{"compound": "O'3-NaNiO2", "space_group": "C2/m", "method": "r2SCANh", "maximum local magnetic moment [Bohr magnetons]": 0.90, "μ_0M [T]": 0.00, "E(lowest non-FM order) − E(FM) [meV per magnetic atom]": -2, "lab value": "ordered moment 1 μB (monoclinic Jahn-Teller distorted layered structure, powder, for Ni, neutron diffraction)"}
{"compound": "ScAlCO", "space_group": "P63mc", "method": "r2SCAN, from the elastic constants", "polycrystalline longitudinal sound velocity [km s⁻¹]": 9.97, "shear-wave speed in the polycrystal [km s⁻¹]": 5.98, "elastic Debye temperature [K]": 870}
{"compound": "CsMgAlF6", "space_group": "Imma", "method": "r2SCAN+rVV10", "V/N [Å^3/atom]": 13.9}
{"compound": "Mg3Hg2Se5", "space_group": "C2", "method": "r²SCAN", "modulus of rigidity [GPa]": 16, "tensile modulus [GPa]": 43}
{"compound": "Hg₇MgTe₈", "space_group": "F4̄3m, #216", "method": "r2SCAN+rVV10", "bulk modulus K [GPa]": 42}
{"compound": "spinel CdLu₂S₄", "method": "HSE06", "net spin moment [μB per atom]": 0.00}
{"compound": "GdMnO3", "space_group": "Pnma", "method": "r²SCAN", "maximum local magnetic moment [Bohr magnetons]": 6.85, "μ_0M [T]": 0.60, "E(lowest non-FM order) − E(FM) [meV per magnetic atom]": -14}
{"compound": "Ba2Cd6Sn3", "space_group": "P-62m", "method": "r²SCAN", "bulk modulus K [GPa]": 43}
{"compound": "Na4WO5", "space_group": "P-1", "method": "r²SCAN", "bulk modulus K [GPa]": 70}
{"compound": "zircon-type ScPO4", "space_group": "I41/amd", "method": "r2SCAN with independent particles and HSE06's gap, at long wavelengths", "independent-particle birefringence Δn in the long-wavelength limit": 0.097, "long-wavelength refractive index (IPA)": 1.81}
{"compound": "SrHfGeO5", "space_group": "C2/c", "method": "r2SCAN+rVV10", "bulk modulus K [GPa]": 115}
{"compound": "Ga₂BaO₄", "space_group": "P2₁/m, #11", "system": "temperature: 300, mass of: Ba, mass: 87.6", "method": "Boltzmann equation in r2SCAN, with Ba's mass set to 87.6", "orientation-averaged phonon thermal conductivity at 300 K from the Boltzmann transport equation using r²SCAN and a modified mass for one element [W m-1 K-1]": 6.35, "largest principal value of the r2SCAN BTE lattice thermal conductivity tensor at 300 K with the mass of one element artificially altered [W m-1 K-1]": 8.98, "lowest directional κ_L at 300 K (r2SCAN, phonon BTE, mass of one element altered) [W m-1 K-1]": 3.98, "κ_lat anisotropy ratio (max/min) at 300 K from the r2SCAN phonon BTE with mass substitution on a single element": 2.25, "mean phonon thermal conductivity of the isotopically pure crystal at 300 K from the Boltzmann transport equation in r2SCAN, with the mass of one element altered [W m-1 K-1]": 6.37, "mean relative phonon linewidth at 300 K (BTE, r2SCAN, one element's mass changed) [%]": 3.17}
{"compound": "half-Heusler BiMgLi", "system": "gap: G0W0", "method": "MPB, on r2SCAN+rVV10 with the gap of G0W0@r2SCAN", "shortest wavelength with anomalous dispersion in a waveguide [nm]": 987}
{"compound": "Ge2Te3", "space_group": "P1", "system": "(001) surface", "method": "r2SCAN+D4", "surface energy γ [J m-2]": 0.10}
{"compound": "MoTiN₂", "space_group": "P6̄m2, #187", "method": "HSE06", "density [g/cm3]": 7.49}
{"compound": "BiScO3", "space_group": "R3c", "method": "Meep, on r2SCAN with the gap of HSE06", "efficiency η of a metalens zone (λ = 532 nm) [%]": 50.4}
{"compound": "PtPbSe", "space_group": "Pca2₁, #29", "method": "vdW-DF3-opt2", "formation energy per atom [eV/atom]": -0.34}
{"compound": "CdHg₃Te₄", "space_group": "P4̄3m, #215", "system": "temperature: 300", "method": "HSE06", "relative contribution of four-phonon processes to the scattering of heat-carrying modes at 300 K, from the Boltzmann transport equation with HSE06 [%]": 37.3, "phonon mean free path at which the normalized cumulative κ_L reaches 0.5 (BTE with HSE06, T = 300 K) [nm]": 33.3}
{"compound": "InNbHfC", "space_group": "P6₃mc, #186", "system": "(202̄1) surface", "method": "r²SCAN", "surface energy γ [J m-2]": 1.96}
{"compound": "rock-salt CaO", "space_group": "Fm3̄m, #225", "method": "r2SCAN+U", "κ_ph,a (300 K, r2SCAN+U BTE) [W m-1 K-1]": 28.22, "b-axis κ_L at 300 K from the phonon BTE with r2SCAN+U [W m-1 K-1]": 28.22, "κ_L along c at 300 K (r2SCAN+U, phonon BTE) [W m-1 K-1]": 28.22, "largest principal value of the r2SCAN+U BTE lattice thermal conductivity tensor at 300 K [W m-1 K-1]": 28.22, "phonon mean free path at 50% cumulative lattice thermal conductivity at 300 K (BTE, r2SCAN+U) [nm]": 33.4, "r2SCAN+U BTE mean phonon thermal conductivity at 300 K neglecting phonon-isotope scattering [W m-1 K-1]": 29.43, "lab value": "thermal conductivity 13.9 W/(m K) (ceramic, pore-free), thermal conductivity 14 W/(m K) (ceramic, pore-free)"}
{"compound": "Na2Bi4O7", "space_group": "C2/c", "method": "DD-r2SCANH with spin-orbit coupling", "calculated band gap [eV]": 4.48}
{"compound": "Co₃P₄O₁₄", "space_group": "P2₁/c, #14", "method": "r2SCAN+U", "modulus of rigidity [GPa]": 51, "tensile modulus [GPa]": 122}
{"compound": "Sc₂PtO₄", "space_group": "I4/mmm, #139", "method": "r²SCAN", "net spin moment [μB per atom]": 0.00}
{"compound": "ScY₃O₆", "space_group": "Ia3̄, #206", "system": "temperature: 300, grain: 20", "method": "Boltzmann equation in PET-MAD, on a structure that the potential relaxed and DFT didn't", "off-diagonal fraction κ_OD/κ_L at 300 K (phonon Boltzmann transport, MLFF) [%]": 10.38, "fractional four-phonon scattering rate Γ_4/Γ_tot of heat-carrying phonons at 300 K from the Boltzmann transport equation (BTE) using an ML interatomic potential [%]": 2.1, "MLIP-BTE mean free path Λ_50 at 50% thermal conductivity accumulation at 300 K [nm]": 65.8, "phonon thermal conductivity along a at 300 K from the BTE with MLIP force constants [W m-1 K-1]": 8.21, "lattice contribution to the thermal conductivity along b at 300 K (Boltzmann transport, ML interatomic potential) [W m-1 K-1]": 8.21, "lattice thermal conductivity along the c axis at 300 K (BTE, MLIP) [W m-1 K-1]": 8.21}